Calculated properties

Calculations on a (001)-oriented film of Ag$_2$CuAl$_2$ (about 9 Å thick ({110} on the underlying tetragonal axes), with Ni for the outermost Ag) with PBE yield a work function Φ of 4.54 eV.
Calculations on Ir4ZnAlB4 [C2/m] with PBEsol yield a N(E) within ~0.2 eV of E$_F$ of 0.210 states/eV per atom, an arithmetic mean of the Voigt and Reuss shear moduli of 119.8 GPa and a Young's modulus (Voigt–Reuss–Hill average) of 311.1 GPa.
Calculations on orthorhombic Zr$_4$NbC$_3$N$_2$ [Imm2] with PBEsol yield a volume per atom of 12.0 A^3/atom.
Calculations on delta-TiN(110) surface (7.5 Å film) with PBE yield a work function Φ of 3.05 eV. Experimentally, TiN (Fm-3m) has a work function of 4.7 eV.
Calculations on Hf2Ti4SiGeO16 [I222] with HSE06 yield a calculated energy band gap of 3.89 eV.
Calculations on a neutral Al vacancy in A15 Mo3Al [Pm-3n] (32-atom cell, Mo-rich) with PBEsol yield a formation enthalpy of 2.89 eV.
Calculations on tetragonal SiO$_2$(110) surface [I$\bar{4}$] (18.5 Å film) with PET-OMat-S+D3(BJ) (machine-learned potential) yield a surface formation energy of 1.70 J/m2. As measured, SiO2 (amorphous) has a mean surface energy of 0.259 J/m² (296 K, surface in air, HF solution calorimetry).
Calculations on neutral Mo$_{V}$ in trigonal VMo$_3$N$_4$ [P$\bar{3}$m1] (32-atom cell, from the pure elements) with PBEsol yield a formation enthalpy of 1.51 eV.
Calculations on cubic Hg$_2$MnReO$_6$ [Fm$\bar{3}$m] with PBE (remark: not the ground state) yield a volume per atom of 12.4 A^3/atom.
With PBEsol, we obtain for orthorhombic SnGeSi$_4$O$_{12}$ [C222] (remark: doubtful) a hole conductivity effective mass (directional harmonic mean) of 2.344 m0.
Calculations on Ca4PAsI2 [C2/m] with HSE06@PBE yield a calculated minimum direct band gap of 2.512 eV.
Calculations on Cd8 S1 Se1 Te6 [Pmm2] with r²SCAN yield a formation energy from the elements of -0.60 eV per atom.
With LDA, we obtain for trigonal Ta$_2$SeS$_3$ [P3m1] a volume per atom of 18.3 A^3/atom.
Calculations on the (10-10) surface of layered hexagonal AlN [P63/mmc] (8.6 Å film) with PBEsol+D3(BJ) yield a valence band maximum below the vacuum level of 4.82 eV. In the lab, AlN (P63mc) shows an ionisation energy of 9.5 eV (air-exposed epitaxial film, unchanged after sputter and anneal, synchrotron ARUPS).
With HSEsol, we obtain for MgGeO$_3$ ilmenite(0001) surface (13.8 Å film) a calculated minimum direct band gap of 5.595 eV. Experiment gives bulk MgGeO3 (Pbca) an optical gap of 5.68 eV (polycrystal, 295 K, diffuse reflectance).
With PBE, we obtain for monoclinic ZrWO$_4$ [Pc] a N(E) within ~0.4 eV of E$_F$ of 0.377 states/eV per atom.
With PBEsol, we obtain for orthorhombic HfTiSi$_2$ [Pmn2$_1$] a N(E) within ~0.2 eV of E$_F$ of 0.267 states/eV per atom.
With PBE, we obtain for orthorhombic PdNiB(100) surface [Pmn2$_1$] (4.6 Å film) a surface formation energy of 2.05 J/m2.
With PBEsol, we obtain for Y$_{Sc}$ (site 3 of 3) in monoclinic Sc$_3$InGaN$_5$ [Cm] (1 in 9) a ΔE$_{sub}$ of 0.72 eV.
Calculations on orthorhombic SrMgHfTiO$_6$ [Pmm2] with PBE+U (remark: doubtful: it includes the strain energy of another functional's geometry) yield a Sr$_2$HfTiO$_6$–Mg$_2$HfTiO$_6$ mixing energy (P4mm endmembers as reference) of -0.309 meV atom⁻¹.
With RPBE, we obtain for PbAs2O6 [P-31m] a calculated minimum direct band gap of 2.620 eV.
With PBEsol, we obtain for neutral V$_{N}$ in rhombohedral HfZrCN [R3m] (28-atom cell) a N(E) within ~0.4 eV of E$_F$ of 0.233 states/eV per atom.
Calculations on orthorhombic VWSi$_4$ [Cmmm] with PBEsol (remark: without LO-TO splitting) yield a highest Γ-point phonon frequency of 433 1/cm.
With HSE06, we obtain for monoclinic Si(001) surface [C2/m] (4.7 Å film, hydrogen-capped) a conduction band minimum below the vacuum level of 3.08 eV.
With r²SCAN+SOC, we obtain for orthorhombic Ti$_4$Ta$_2$NbVSi$_8$ [Cmmm] (remark: doubtful: it includes the strain energy of another functional's geometry) a formation energy from the elements of -0.41 eV per atom.
With SevenNet-0+D3(BJ) (machine-learned potential), we obtain for an isolated sheet of Janus SnSSe (1 layer) an energy of cleavage of 0.32 J/m2.
With PBEsol, we obtain for cubic Co$_3$RuSi$_8$ [Pm$\bar{3}$m] a volume per atom of 13.1 A^3/atom.
Calculations on Sn2Ge2Se2TeS [Pm] with rVV10 yield a density ρ of 5.228 g/cm^3, an average nearest-neighbor distance of 2.688 Å, a cell length a of 4.766 Å, a unit-cell parameter b of 4.099 Å, a c lattice constant of 11.38 Å and an interaxial angle β in the conventional cell of 90.18 °.
With LDA, we obtain for neutral V$_{S}$ in demicheleite-(Cl) (BiSCl) [Pnma] (24-atom cell, from the pure elements) a formation enthalpy of 1.61 eV.
With PW91, we obtain for hexagonal Nb$_3$AlC$_2$ [P6$_3$/mmc] a N(E) within ~0.4 eV of E$_F$ of 0.286 states/eV per atom.
With HSE03, we obtain for trigonal GeSi$_2$(11$\bar{2}$0) surface [P3m1] (3.9 Å film, hydrogen-capped) a calculated minimum direct band gap of 2.680 eV.
Calculations on rhombohedral ScNbC$_2$(10$\bar{1}$0) surface [R$\bar{3}$m] (3.7 Å film) with PBEsol yield a surface formation energy of 2.92 J/m2.